crystal  symmetry  system  measured  method  volume [Å³ per atom]
orthorhombic Ag4CuNiSn2  No. 25  -  -  DFT-r2SCAN  17.0
β-cristobalite SiO2  I-42d  -0.5% biaxial strain in the (001) plane  unstrained SiO2 (P3221): volume 12.56 Å³/atom (298 K, diffraction)  DFT-PBE  15.5
CoNbO4  Cmmm  at 15 GPa  CoNbO4 (C2/m) at ambient pressure: volume 11.76 Å³/atom (diffraction)  CHGNet 0.3.0 (machine-learned potential)  9.9
ThPd2Ge2  I4/mmm  -  -  DFT-PBEsol  18.5
monoclinic W3MoS4Se4  No. 8  +1.6% equibiaxial strain in (100)  -  SevenNet-l3i5+D3(BJ) (machine-learned potential)  19.0
rhombohedral NaMo6Se8  No. 148  external pressure of 2 GPa  NaMo6Se8 (R-3) at ambient pressure: volume 20.66 Å³/atom (300 K, diffraction)  PET-OMat-S (machine-learned potential)  20.5
tetragonal Nb2SiC  No. 123  -2% equibiaxial strain in (001)  -  DFT-PBE  13.7
hexagonal TaWNi6  No. 187  -2.4% equibiaxial strain in (0001)  -  DFT-r2SCAN  11.4
tetragonal Nb4VN5  No. 139  -  -  DFT-PBEsol  10.2
AuCu3Sn4  C2/m  -  -  CHGNet 0.3.0 (machine-learned potential)  20.4
W2ReO9  P4/mmm  -  -  DFT-PBEsol  13.7
hexagonal ScAl3C3  No. 194  -  volume 11.68 Å³/atom (diffraction)  DFT-PBE  11.8
tetragonal BaSrBi6  No. 123  uniaxial [100] strain of -2%  -  DFT-PBEsol  31.8
tetragonal Pb2TiSnO6  No. 123  -  -  DFT-r2SCAN  12.9
tetragonal SrFe2ZrO6  No. 123  -  -  MACE-MPA-0 (machine-learned potential)  11.6
Pb2SSe  P4/mmm  +1.2% biaxial strain in the (110) plane  -  PET-OMat-S (machine-learned potential)  29.2